{"formula": "Co3Si2", "sg": "R-3m", "xc": "r2SCAN meta-GGA", "V/N [Å³ per atom]": 11.7}
{"formula": "In4P3As", "sg": "P3m1", "xc": "HSE06 hybrid DFT", "V/N [Å³ per atom]": 26.4}
{"formula": "Hf5Zn", "sg": "P-62m", "xc": "optB86b-vdW", "V/N [Å³ per atom]": 20.6}
{"formula": "sulfur trioxide", "sg": "P6322, No. 182", "xc": "r2SCAN meta-GGA", "V/N [Å³ per atom]": 7.4, "experimental value": "SO3 (Pna21): volume = 14.34 Å³/atom (diffraction)"}